We ran HSE06+D3 on CuHg(SeO3)2 (space group P21/c) and found that its V/N is 14.3 A^3/atom. Experiment gives it a volume of 14.51 Å³/atom (293 K, diffraction). We ran BEEF-vdW on rock-salt TaC (space group Fm-3m) and found that its a is 4.475 Å. Experimentally, it has a = 4.455 Å (cubic).